Calculated properties

compound; space group; case; experiment; method; calculated VBM–CBM gap [eV]
rhombohedral Mg3Sb2O8; R-3m; -; -; HSE06; 3.2
tetradymite-type Sb2SeTe2; -; at 4 GPa; Sb2SeTe2 (R-3m) at ambient pressure: band gap 0.34 eV (296 K, optical transmission); HSE12s; 0.0